Compound; Space group; System; Theory; Remark; Result; measured
TiTaV2Ge2; P4mm; -; hybrid DFT (HSE06); doubtful: it includes the strain energy of another functional's geometry; energy of formation -0.62 eV/atom; -
distrontium cuprate; Immm, #71; -; PBEsol+DMFT; -; "largest lasting moment of a d shell in the paramagnet 0.136 μB; largest instantaneous moment of a d shell 0.760 μB; mass enhancement of the quasiparticles 1.601"; -
AlAuNiZr; P3̄m1, #164; -; PET-OMat-S (machine-learned potential); -; energy of formation -0.61 eV/atom; -
Ce₃CaSe₄; Cmmm, #65; -; DFT (PBEsol); -; "density of states within about 0.4 eV of the Fermi level 3.044 states/eV per atom; spin polarisation near the Fermi level 62.67 %; largest spin moment on one atom 0.894 μB"; -
Ga₃Rh₂Ir; P4/mmm, #123; -; PBEsol+DMFT; -; "largest lasting moment of a d shell in the paramagnet 0.040 μB; largest instantaneous moment of a d shell 1.166 μB; mass enhancement of the quasiparticles 1.072"; -
K₂BrCl; P4/mmm, #123; superlattice with 1/1 periodicity; AM05; -; "mean electronic relative permittivity 2.399; long-wavelength refractive index (mean over directions) 1.549; birefringence (extraordinary less ordinary index) -0.002"; -
Y₃AsTe₂; P3̄m1, #164; -; MACE-MPA-0 (machine-learned potential); -; "shear modulus (Hill average) 33.35 GPa; Young's modulus (Hill average) 85.22 GPa; elastic constant C11 109.0 GPa; elastic constant C12 32.46 GPa; elastic constant C13 51.40 GPa; elastic constant C33 86.49 GPa"; -
Ag₂V; C2/m, #12; -; DFT (PBEsol); -; theoretical band gap 0.00 eV; -
NbTaTi₂; Pmm2, #25; superlattice with 1/1 periodicity; optB88-vdW; doubtful: it includes the strain energy of another functional's geometry; energy of formation 0.05 eV/atom; -
Ru₂SiGe; Fm3̄m, #225; superlattice with 1/1 periodicity; hybrid DFT (HSE06); -; theoretical band gap 0.00 eV; RuSi0.5Ge0.5 (alloy, P213): band gap = 0.2 eV (electrical transport)
MgCaCs₂Sb₂; P4̄m2, #115; -; WC; -; theoretical band gap 1.13 eV; -
CoTeS; Pmn2₁, #31; -; MACE-MPA-0 (machine-learned potential); -; "shear modulus (Hill average) 52.92 GPa; Young's modulus (Hill average) 134.6 GPa; highest zone-centre vibration of the computed cell 262.0 cm⁻¹; Poisson's ratio (Hill average) 0.271; longitudinal speed of sound in a polycrystal 4.939 km/s; transverse speed of sound in a polycrystal 2.766 km/s"; -